Calculated properties

## hexagonal HfSe$_2$ in P6$_3$mc
DFT-HSE06 results
computed smallest direct gap: 2.223 eV
experimental value: HfSe2 (1T, P-3m1): smallest direct gap 2.02 eV (reflectivity)